compound; space group; case; experimental value; functional; result
Li2Cu2O3; #123; -; -; DFT-r2SCAN; volume 8.9 Å³ per atom
LaCo2Al3; #191; -; -; DFT-r2SCAN; "shear modulus 67 GPa; Young's modulus 164 GPa"
Cs2VO3; #63; -; -; r2SCAN+U; "density 5.21 g/cm³; energy above competing phases 50 meV/atom"
HfNi2Si3; #139; -; -; DFT-r2SCAN; "density 7.65 g/cm³; energy above competing phases -4 meV/atom; cohesive energy 5.61 eV/atom; states at Fermi level 0.30 per eV per atom"
Sr3Fe2O4Cl2; #139; -; -; DFT-r2SCAN; magnetic moment 0.00 μB per atom
Cu2S; #90; NSP calculation; Cu2S (P43212): volume = 15.02 Å³/atom (diffraction); r2SCAN+rVV10; volume 16.3 Å³ per atom
TiNbCSe; #164; -; -; DFT-PBE; magnetic moment 0.00 μB per atom
HfRh3; #221; -; -; DFT-PBE; formation energy -0.72 eV per atom
Au3Zn; #221; -; -; DFT-r2SCAN; "density 16.36 g/cm³; energy above competing phases 25 meV/atom; cohesive energy 3.06 eV/atom; states at Fermi level 0.30 per eV per atom"
IrBr2F4; C2/m; -; -; DFT-r2SCAN; "largest atomic moment 0.77 μB; magnetisation 0.00 T; size of the spin polarisation at Fermi level 0.0 %; lead of parallel spins over the best other order -5 meV per magnetic atom"
ScTaO4; #30; -; -; DFT-r2SCAN; volume 11.7 Å³ per atom
Mo3CoB3; #63; -; -; r2SCAN+rVV10; volume 10.1 Å³ per atom
CuFeCl4; #20; -; -; r2SCAN+U+rVV10; formation energy -0.95 eV per atom
Ti2VB6; #191; -; -; DFT-r2SCAN; Young's modulus 592 GPa
NbCoB; #139; -; -; DFT-r2SCAN; "density 8.11 g/cm³; energy above competing phases 113 meV/atom; cohesive energy 6.24 eV/atom; states at Fermi level 0.50 per eV per atom"
NaLi2Cl3; P42/mnm; compare: mixture; -; DFT (LDA); "volume in LDA 21.92 Å³ per atom; formation energy in LDA -1.939 eV per atom"
AcAlCl6; #5; -; -; r2SCAN+rVV10; "density 3.22 g/cm³; cohesive energy 4.27 eV/atom"
spinel Y2MgS4; -; -; Y2MgS4 (α, Yb3S4 type, Pnma): density = 3.62 g/cm³ (low-temperature modification, direct density measurement); DFT-r2SCAN; "density 3.17 g/cm³; energy above competing phases 11 meV/atom; cohesive energy 5.30 eV/atom"
Cu3Co3O8; #25; -; -; DFT-r2SCAN; formation energy -1.02 eV per atom
BaYFe2O5; Pmma; -; -; r2SCAN+U; formation energy -2.61 eV per atom
LaHBr2; #194; -; -; rev-vdW-DF2; volume 25.3 Å³ per atom
Sr3Fe4O7; #65; double counting: following, kelvin: 600; -; PBEsol+DMFT at 600 K, paramagnetic; "gap of the paramagnet by DMFT 1.7 eV; paramagnet's largest lasting local moment along one axis by DMFT 3.8 μB; largest instantaneous local moment along one axis by DMFT 3.85 μB"
Cs3PO4; #121; -; Cs3PO4 (Pnma): formation enthalpy = -2.473 eV/atom (298 K); DFT-r2SCAN; formation energy -2.27 eV per atom
YTeI; #59; -; -; rev-vdW-DF2; "density 5.04 g/cm³; energy above competing phases 5 meV/atom"